Computed values

crystal; symmetry; case; method; remark; result; expt.
CsCl-type CsBr; Pm-3m; -; HSEsol; -; formation energy per atom -1.93 eV per atom; formation enthalpy = -395 kJ/mol (298 K)
orthorhombic GaDy4SbS9; Aea2; -; B3LYP; -; "unit-cell parameter a 13.657 Å; lattice parameter b 14.158 Å; unit-cell edge length c 14.427 Å"; a = 13.476, b = 13.81, c = 14.011 Å (293 K, diffraction, on the paper's own axes)
monoclinic chromium(II) sulfide; -; -; OFR2; -; spin contribution to the Cr magnetic moment 3.06 Bohr magnetons; ordered moment = 3.4 μB (for Cr, 77 K)
Tl2TeI6; P21/c; -; HSE06; -; "unit-cell parameter a 7.955 Å; lattice parameter b 8.769 Å; unit-cell edge length c 13.739 Å; β 124.63 deg"; a = 7.765, b = 8.174, c = 13.756 Å (X-ray powder diffraction, on the paper's own axes)
YbIn3; Pm-3m; -; revTPSS; -; atomic volume 23.3 Å3/atom; volume = 24.51 Å³/atom (diffraction)
Ca2Mg5Si8O22(OH)2; C2/m; -; r2SCAN; -; ε∞ 2.63; -
rock-salt CoO; Fm-3m; -; PBE0; of the electrons alone, at long wavelengths; "refraction index 2.21; birefringence 0.000"; refractive index = 2.3 (at 589 nm)
cubic Ba4NaSb3O12; Im-3m; -; r2SCANh; -; calculated bandgap energy 3.54 eV; -
uvarovite garnet Cr2Ca3Si3O12; -; -; vdW-DF-cx; -; spin contribution to the Cr magnetic moment 2.39 Bohr magnetons; -
hexagonal Ru2Gd; P63/mmc; -; optB88-vdW; -; "spin contribution to the Gd magnetic moment 6.97 Bohr magnetons; spin contribution to the Ru magnetic moment 0.14 Bohr magnetons"; -
CdCl2-type cobalt chloride; R-3m; -; PBE0; -; atomic volume 24.4 Å3/atom; volume = 21.09 Å³/atom (diffraction)
vacancy-ordered double perovskite cesium tin(IV) iodide; -; after r2SCAN+rVV10 structural relaxation; PBE0; -; calculated Eg (direct) 1.43 eV; -